Computed values

## BaAl2ZrO6 (Imm2)
GGA-PBE results
calculated band gap: 3.31 eV

## Mo2CoNiSi8 (P2/m), P = 8 GPa
LDA results
calculated band gap: 0.00 eV

## beta-Si3N4, P = 2 GPa
HSE06@PBE results
calculated band gap: 5.75 eV
expt.: Si3N4 (Fd-3m) at ambient pressure: band gap = 4.85 eV (powder, soft X-ray emission and absorption)

## NbC (F-43m), -0.75% uniaxial deformation along [111]
GGA-PBE results
calculated band gap: 0.00 eV
expt.: unstrained NbC (NaCl type, Fm-3m): band gap = 0 eV (a metal, no gap)

## Ga2PAs (P3m1)
r²SCAN results
calculated band gap: 1.29 eV
expt.: Ga2PAs (alloy, F-43m): band gap = 2.0 eV (300 K)

## InAlN2 (P3m1)
PBE0 results
calculated band gap: 2.61 eV
expt.: Al0.5In0.5N (alloy, wurtzite, P63mc): optical gap = 2.56 eV (film, sputtered on sapphire, degenerate n-type 10^20-10^21 cm-3, Burstein-Moss shifted)

## TiNbAlC (P-6m2), +1.6% biaxial (0001) strain at constant perpendicular cell length
rev-vdW-DF2 results
calculated band gap: 0.00 eV

## Sn3Si2GeSe12 (P2), P = 2.5 GPa
GGA-PBE results
calculated band gap: 0.72 eV

## fluorite-type HgF2, P = 5 GPa
GGA-PBEsol results
calculated band gap: 0.76 eV

## InScN2 (P-4m2)
PW91 results
calculated band gap: 1.32 eV

## MnCdCl4, two-dimensional (2D) nanosheet
HSE06 results
calculated band gap: 4.64 eV

## CsTlF3 (Fm-3m)
HSE06@PBE results
calculated band gap: 2.75 eV

## CdZn5O6 (Cm)
HSE06@PBE results
calculated band gap: 2.04 eV

## Li4Nb3Mn3Te2O16 (Cm), ε = +2.4% along [010], all other strain components zero
r²SCAN results
remark: not the ground state
calculated band gap: 0.78 eV

## wurtzite AlP (P6_3mc), +2% (0001) biaxial strain
HSE06@PBE results
calculated band gap: 2.50 eV
expt.: unstrained AlP (zincblende, F-43m): band gap = 2.45 eV (298 K, indirect)

## Ca2AuAs (Fm-3m), +3% biaxial (110) strain at constant perpendicular cell length
HSE06 results
calculated band gap: 0.24 eV